SevenNet-0 (machine-learned potential) run on CoRh2SeS3 in R-3m finished: Debye temperature from elastic constants = 252.6 K
PET-OMat-S (machine-learned potential) run on CoPdZrSi2 in F222 finished: Debye temperature from elastic constants = 436.9 K
DFT (PBEsol) run on Sc6Ir5Pt in Cmmm finished: Debye temperature from elastic constants = 327.1 K
DFT (PBEsol) run on orthorhombic Ti₃SiO in Cmcm finished: Debye temperature from elastic constants = 630.8 K
DFT (PBEsol) run on CaO4 in P2/m finished: Debye temperature from elastic constants = 397.6 K
DFT (PBEsol) run on orthorhombic Au₅Ag₆Cu in Immm finished: Debye temperature from elastic constants = 200.2 K
DFT (PBEsol) run on ScIrCoSn in F-43m finished: Debye temperature from elastic constants = 340.6 K
DFT (PBEsol) run on trigonal Ba₂SnTe₃ in P-3m1 finished: Debye temperature from elastic constants = 180.3 K
DFT (PBEsol) run on Cs5CuBi2 in R-3m finished: Debye temperature from elastic constants = 86.25 K
PET-OMat-S (machine-learned potential) run on tetragonal Ti₆Fe₃CoZn₂ in I4mm finished: Debye temperature from elastic constants = 427.5 K
PET-OMAD-S (machine-learned potential) run on monoclinic Cd₃Zn₃S₂Te₄ in Pm finished: Debye temperature from elastic constants = 201.6 K
MACE-MPA-0 (machine-learned potential) run on monoclinic AlInBi₄Se₈ in P2/m finished: Debye temperature from elastic constants = 151.1 K
DFT (PBEsol) run on Pb7S3Se4 in C2/m finished: Debye temperature from elastic constants = 215.0 K
MACE-MPA-0 (machine-learned potential) run on monoclinic Co₃NiAg₂Sb₈ in Cm finished: Debye temperature from elastic constants = 227.0 K
DFT (PBEsol) run on orthorhombic Nb₂WSi₆ in C222 finished: Debye temperature from elastic constants = 638.7 K
PET-OMAD-S (machine-learned potential) run on monoclinic SrYAuS₃ in P2₁/m finished: Debye temperature from elastic constants = 234.9 K
PET-MAD-S 1.6 (machine-learned potential) run on monoclinic In₆BiSb₂Se₃ in C2/m finished: Debye temperature from elastic constants = 224.8 K
MACE-MPA-0 (machine-learned potential) run on triclinic ZrTa₂AlC₄ in P1 finished: Debye temperature from elastic constants = 594.8 K
DFT (r2SCAN) run on orthorhombic Hf₃AlN in Cmcm finished: Debye temperature from elastic constants = 395.1 K
DFT (PBEsol) run on orthorhombic Ti₃FeN in Cmcm finished: Debye temperature from elastic constants = 609.3 K
MACE-MPA-0 (machine-learned potential) run on orthorhombic Sc₅Sb₄S in Immm finished: Debye temperature from elastic constants = 324.1 K
DFT (PBEsol) run on cubic Fe₂Ir₂O₇ in Fd-3m (remark: not the ground state) finished: Debye temperature from elastic constants = 454.6 K
PET-OMAD-S (machine-learned potential) run on monoclinic Si₅Ge₃Sn₂ in Cm finished: Debye temperature from elastic constants = 337.8 K
MACE-MPA-0 (machine-learned potential) run on monoclinic SnPbHgO₂Cl₂ in Cm finished: Debye temperature from elastic constants = 147.3 K
DFT (PBEsol) run on monoclinic NiPS in P2₁/c finished: Debye temperature from elastic constants = 485.5 K
DFT (PBEsol) run on NaLi4NBr2 in R-3m finished: Debye temperature from elastic constants = 351.9 K
EAM (force field) run on Fe2PtNi5 in Pbam finished: Debye temperature from elastic constants = 359.9 K
DFT (PBEsol) run on YNiAl2 in Cmmm finished: Debye temperature from elastic constants = 410.0 K
PET-OMAD-S (machine-learned potential) run on Cu2SnSeTe2 in Cmc21 finished: Debye temperature from elastic constants = 186.8 K
DFT (PBEsol) run on monoclinic Pd₃Se₄ in C2/m finished: Debye temperature from elastic constants = 228.1 K
DFT (PBEsol) run on orthorhombic LaSi in Cmcm finished: Debye temperature from elastic constants = 325.7 K; vs observed: LaSi (Pnma): Debye temperature 317 K (ceramic, calorimetric, heat capacity)
DFT (PBEsol) run on Rb2In2As2O in C2/m finished: Debye temperature from elastic constants = 207.0 K